tetragonal Ca₄Pt₂FeNiN₂ (#139) by MACE-MPA-0 (machine-learned potential) => volume 17.6 Å3/atom
trigonal Ga₃AlP₂Sb₂ (#156), uniaxially strained by -2% along [11-20] by DFT (r2SCAN) => volume 24.3 Å3/atom
Mg2ZnCdSe4 (Cm), +1% biaxial strain in the (010) plane by SOGGA => volume 25.7 Å3/atom
Ba2Au (P-3m1) by DFT (LDA) => volume 44.6 Å3/atom
InScO3 (Imma) by DFT (r2SCAN) => volume 12.2 Å3/atom
arsenopyrite-type IrN₂, uniaxially strained by +1.2% along [010] by DFT (PBEsol) => volume 9.1 Å3/atom
monoclinic NaRbBi₂S₄ (#5) by DFT (PBEsol) => volume 28.0 Å3/atom
D022 NbGa₃, uniaxially strained by +1.6% along [001] by r2SCAN+rVV10 => volume 15.8 Å3/atom; vs experimental value: unstrained NbGa3 (I4/mmm): volume 15.69 Å³/atom (diffraction)
monoclinic MgHg₃SeTe₂S (#6) by r2SCAN+rVV10 => volume 30.4 Å3/atom
rhombohedral Zr₂Cu₃Ga (#166) by PET-OMat-S (machine-learned potential) => volume 15.7 Å3/atom
triclinic Ge₄RuP₄ (#1) by DFT (r2SCAN) => volume 18.1 Å3/atom
monoclinic Sr₂SnPbSi (#6) by DFT (r2SCAN) => volume 31.2 Å3/atom